Calculated properties

Hg3Li (P63/mmc), (0001) surface, 4.8 Å film
functional: PBEsol
remark: doubtful: it includes the strain energy of another functional's geometry
specific surface energy: 0.56 J m-2

orthorhombic ordered W0.5Mo0.5Si2(110) surface (Cmme), 7.9 Å film
functional: PBE
mean distance to the closest neighbouring atom: 2.475 Å
slab thickness d between the centres of the outermost atoms: 7.394 Å
shortest interatomic distance: 2.358 Å

RbNa3Mg4F12 (Im-3m)
functional: SevenNet-0 (machine-learned potential)
ΔHf: -3.18 eV atom⁻¹

hexagonal FeGe
functional: PBE
magnetic moment: 0.69 Bohr magnetons per atom
expt.: FeGe (P213): net moment = 0.5 μB/atom (on a bulk sample)

SiO2 (I-4), (110) surface, 12.5 Å film
functional: PBEsol
remark: doubtful: it includes the strain energy of another functional's geometry
specific surface energy: 1.69 J m-2
expt.: SiO2 (phase not stated): mean surface energy = 0.287 J/m²

rhombohedral Bi2Se3 (R-3m), sheet, 1 layer
functional: MACE-MPA-0+D3(BJ) (machine-learned potential)
cleavage energy Ecl: 0.37 J m-2

Bi, (11-20) film, about 12 Å thick, with In for the outermost Bi
functional: PBE
density of states within about 0.2 eV of the Fermi energy: 0.591 states/eV per atom

orthorhombic ordered Hf0.25Ti0.75N (Cmmm)
functional: revPBE+SOC
density of states within about 0.4 eV of the Fermi energy: 0.417 states/eV per atom

TaNbWSe4S2, V_Se× (site 2 of 4) in a sheet, 27-atom cell, from the pure elements
functional: PET-OMat-S (machine-learned potential)
E_f: 2.56 eV

SbGaSe2Te (Cm), sheet, 1 layer
functional: LDA
remark: doubtful
conduction band minimum below the vacuum level: 4.50 eV

NiAs-type SnCu (P63/mmc), Sn_Cu×, 32-atom cell, Cu-rich
functional: PBEsol
remark: doubtful
E_f: 1.43 eV

Sb2Ge3O9, Si_Ge in a sheet, 1 in 6
functional: HSE06@PBE
calculated widest DOS gap near the Fermi level EF: 5.629 eV
calculated HOMO-LUMO gap: 5.629 eV